Crystal, Space group, System, expt., Method, Remark, Result
PbGe2Si5, R3m, -, -, SevenNet-0 (machine-learned potential), -, G_VRH 9.56 GPa; Hill-averaged Young's modulus 27.12 GPa; elastic constant C11 88.51 GPa; elastic constant C12 40.45 GPa; elastic constant C13 41.22 GPa; elastic constant C33 80.76 GPa
platinum zinc germanide Pt4Zn3Ge3, P2/m, -, -, PET-OMAD-S (machine-learned potential), -, G_VRH 40.94 GPa; Hill-averaged Young's modulus 112.2 GPa
calcium titanium oxide CaTiO3, Pm-3m, same cell size and shape as SrTiO3, "CaTiO3 (perovskite, Pnma): shear modulus 104 GPa (isotropic aggregate value)", optB88-vdW, -, G_VRH 95.49 GPa; Hill-averaged Young's modulus 236.6 GPa; elastic constant C11 286.0 GPa; elastic constant C12 83.40 GPa; elastic constant C44 91.80 GPa
SnGeN2, P2_1/c, -, -, SevenNet-0 (machine-learned potential), -, G_VRH 16.05 GPa; Hill-averaged Young's modulus 41.55 GPa; isotropic Poisson ratio (VRH) 0.295; vL (polycrystal) 3.183 km/s; isotropic aggregate VS 1.718 km/s; Debye temperature derived from elastic moduli 223.1 K
Ga7AlAs6Sb2, Pm, -, -, GFN1-xTB (tight binding), -, G_VRH 26.83 GPa; Hill-averaged Young's modulus 69.63 GPa
lutetium samarium telluride LuSmTe2, R-3m, -, -, PET-OMat-S (machine-learned potential), -, G_VRH 22.26 GPa; Hill-averaged Young's modulus 59.54 GPa; elastic constant C11 88.77 GPa; elastic constant C12 36.45 GPa; elastic constant C13 56.35 GPa; elastic constant C33 74.49 GPa
tungsten chromium phosphide WCrP4, Cm, -, -, MACE-MPA-0 (machine-learned potential), -, G_VRH 99.04 GPa; Hill-averaged Young's modulus 245.1 GPa; isotropic Poisson ratio (VRH) 0.237; vL (polycrystal) 6.354 km/s; isotropic aggregate VS 3.728 km/s; Debye temperature derived from elastic moduli 510.9 K
yttrium gallium nitride YGa3N4, Pm-3m, -, -, DFT (PBE), -, G_VRH 99.53 GPa; Hill-averaged Young's modulus 248.7 GPa; elastic constant C11 251.4 GPa; elastic constant C12 122.1 GPa; elastic constant C44 132.9 GPa; isotropic Poisson ratio (VRH) 0.249
In3Ga2AlP6, C222, on the lattice of In3Ga2AlAs6, -, DFT (PBEsol), -, G_VRH 36.46 GPa; Hill-averaged Young's modulus 85.56 GPa; isotropic Poisson ratio (VRH) 0.173; vL (polycrystal) 4.923 km/s; isotropic aggregate VS 3.094 km/s
Ni4GeSi3, P21, -, -, GFN1-xTB (tight binding), doubtful: it relaxed to a cell whose proportions differ from the given one's by over 8%, G_VRH 22.92 GPa; Hill-averaged Young's modulus 63.31 GPa; isotropic Poisson ratio (VRH) 0.381; vL (polycrystal) 4.506 km/s; isotropic aggregate VS 1.973 km/s; Debye temperature derived from elastic moduli 276.4 K
CuGaO2, R3m, -, -, MACE-MPA-0 (machine-learned potential), -, G_VRH 24.99 GPa; Hill-averaged Young's modulus 69.01 GPa; elastic constant C11 188.2 GPa; elastic constant C12 128.9 GPa; elastic constant C13 63.63 GPa; elastic constant C33 89.71 GPa
delafossite CuAlO2, R-3m, -, -, DFT (PBE), -, G_VRH 80.71 GPa; Hill-averaged Young's modulus 207.9 GPa; elastic constant C11 278.0 GPa; elastic constant C12 69.58 GPa; elastic constant C13 78.85 GPa
cadmium antimonide Cd3Sb2, Pn-3m, -, -, DFT (PBEsol), -, G_VRH 2.33 GPa; Hill-averaged Young's modulus 6.88 GPa; elastic constant C11 44.78 GPa; elastic constant C12 42.85 GPa; elastic constant C44 4.15 GPa
TiSiO4, Cmmm, -, -, rigid-ion Morse (force field), -, G_VRH 128.7 GPa; Hill-averaged Young's modulus 332.9 GPa
intermetallic Ti2CoCu, P4mm, -, -, EAM (force field), -, G_VRH 33.74 GPa; Hill-averaged Young's modulus 92.47 GPa; elastic constant C11 125.4 GPa; elastic constant C12 115.0 GPa; elastic constant C13 112.5 GPa; elastic constant C33 138.3 GPa
cesium mercury selenide Cs2HgSe, Fm-3m, same cell size and shape as Cs2HgTe, -, r2SCAN meta-GGA, -, G_VRH 5.25 GPa; Hill-averaged Young's modulus 12.92 GPa; elastic constant C11 14.51 GPa; elastic constant C12 4.67 GPa; elastic constant C44 5.49 GPa
indium gallium arsenide InGa2As3, Imm2, at a pressure of 1 GPa, -, GFN1-xTB (tight binding), -, G_VRH 24.26 GPa; Hill-averaged Young's modulus 64.75 GPa; isotropic Poisson ratio (VRH) 0.334; vL (polycrystal) 4.202 km/s; isotropic aggregate VS 2.097 km/s; Debye temperature derived from elastic moduli 242.7 K
Bi2O2Se, I4/mmm, -, Young's modulus 59.9 GPa, DFT-LDA, -, G_VRH 38.48 GPa; Hill-averaged Young's modulus 101.6 GPa; elastic constant C11 174.0 GPa; elastic constant C12 84.61 GPa; elastic constant C13 52.57 GPa
HfSiC2, R3m, -, -, SevenNet-l3i5 (machine-learned potential), doubtful: the cell is unstable against strain in DFT, G_VRH 59.90 GPa; Hill-averaged Young's modulus 160.4 GPa; elastic constant C11 282.4 GPa; elastic constant C12 116.7 GPa; elastic constant C13 98.22 GPa; elastic constant C33 305.4 GPa
copper cadmium zinc oxide CuCdZn2O4, P3m1, -, -, PET-OMat-S (machine-learned potential), -, G_VRH 27.65 GPa; Hill-averaged Young's modulus 76.78 GPa; elastic constant C11 150.1 GPa; elastic constant C12 94.86 GPa; elastic constant C13 91.75 GPa; elastic constant C33 175.3 GPa
magnesium hafnium tin oxide Mg4HfSnO8, P2/m, -, -, SevenNet-l3i5 (machine-learned potential), -, G_VRH 70.37 GPa; Hill-averaged Young's modulus 179.0 GPa; isotropic Poisson ratio (VRH) 0.272; vL (polycrystal) 6.472 km/s; isotropic aggregate VS 3.623 km/s; Debye temperature derived from elastic moduli 531.0 K
BN, P-6m2, -, "BN (cubic, F-43m): Poisson's ratio 0.12 (polycrystal, 298 K); BN (zincblende, F-43m): shear modulus 399 GPa (single crystal, Brillouin scattering); BN (α, P63/mmc): Young's modulus 33.73 GPa (ceramic, 298 K, hot-pressed, perpendicular to pressing direction)", GFN1-xTB (tight binding), -, G_VRH 78.57 GPa; Hill-averaged Young's modulus 195.0 GPa; total-energy difference E − E_R3m 0.02 meV/atom; isotropic Poisson ratio (VRH) 0.241
rock-salt RbF, Fm-3m, -, "shear modulus 13 GPa (rocksalt), Young's modulus 33.35 GPa (NaCl structure, polycrystal, 298 K, Voigt-Reuss-Hill average of single-crystal constants, from single-crystal elastic constants), C11 55.09 GPa (NaCl type, single crystal, 300 K), C12 12.5 GPa (rock salt, single crystal), C44 9.6 GPa (rocksalt, low-temperature limit)", DFT (PBE), -, G_VRH 13.30 GPa; Hill-averaged Young's modulus 33.91 GPa; elastic constant C11 50.15 GPa; elastic constant C12 12.62 GPa; elastic constant C44 10.53 GPa
intermetallic Mg2LiPd3In2, P-4m2, -, -, MACE-MPA-0 (machine-learned potential), -, G_VRH 31.39 GPa; Hill-averaged Young's modulus 83.33 GPa; elastic constant C11 143.5 GPa; elastic constant C12 29.88 GPa; elastic constant C13 69.86 GPa; elastic constant C33 98.66 GPa
CaLaBi2O6, Fm-3m, -, -, DFT (PBE), -, G_VRH 40.27 GPa; Hill-averaged Young's modulus 107.9 GPa; elastic constant C11 229.8 GPa; elastic constant C12 53.80 GPa; elastic constant C44 22.39 GPa; isotropic Poisson ratio (VRH) 0.340
L12 TiAl3, Pm-3m, -, "TiAl3 (tI8, I4/mmm): shear modulus 93 GPa (polycrystal, average of single-crystal constants); TiAl3 (I4/mmm): Young's modulus 220 GPa (nanoindentation), Poisson's ratio 0.16 (single crystal)", EAM (force field), -, G_VRH 57.99 GPa; Hill-averaged Young's modulus 150.4 GPa; total-energy difference E − E_I4/mmm -14.23 meV/atom; isotropic Poisson ratio (VRH) 0.297; vL (polycrystal) 7.894 km/s; isotropic aggregate VS 4.244 km/s
wurtzite InAs, -, -, "InAs (F-43m): shear modulus 28 GPa, Young's modulus 76 GPa (polycrystal)", GFN1-xTB (tight binding), -, G_VRH 14.66 GPa; Hill-averaged Young's modulus 40.26 GPa; elastic constant C11 73.54 GPa; elastic constant C12 44.44 GPa; elastic constant C13 37.83 GPa; elastic constant C33 90.80 GPa
cesium rubidium chloride CsRbCl2, P4/mmm, -, -, PET-MAD-S 1.6 (machine-learned potential), -, G_VRH 10.04 GPa; Hill-averaged Young's modulus 25.41 GPa; elastic constant C11 40.37 GPa; elastic constant C12 7.95 GPa; elastic constant C13 6.38 GPa; elastic constant C33 40.36 GPa
α-GeSe, Pnma, -, -, rVV10, -, G_VRH 14.48 GPa; Hill-averaged Young's modulus 37.14 GPa; isotropic Poisson ratio (VRH) 0.282
scandium indium aluminum nitride Sc2InAlN4, P4/mmm, same cell size and shape as Sc2GaAlN4, -, PET-OMAD-S (machine-learned potential), -, G_VRH 152.2 GPa; Hill-averaged Young's modulus 379.0 GPa; elastic constant C11 502.7 GPa; elastic constant C12 158.3 GPa; elastic constant C13 127.8 GPa; elastic constant C33 409.9 GPa
Hg5SeTe4, I-4, -, -, PET-OMat-S+D3(BJ) (machine-learned potential), -, G_VRH 13.30 GPa; Hill-averaged Young's modulus 35.87 GPa; elastic constant C11 53.60 GPa; elastic constant C12 29.72 GPa; elastic constant C13 34.87 GPa; elastic constant C33 49.96 GPa
KBa4P3O, I4/mcm, -, -, r²SCAN+D3(BJ)-ATM, -, G_VRH 20.97 GPa; Hill-averaged Young's modulus 52.52 GPa; elastic constant C11 66.39 GPa; elastic constant C12 15.43 GPa; elastic constant C13 20.89 GPa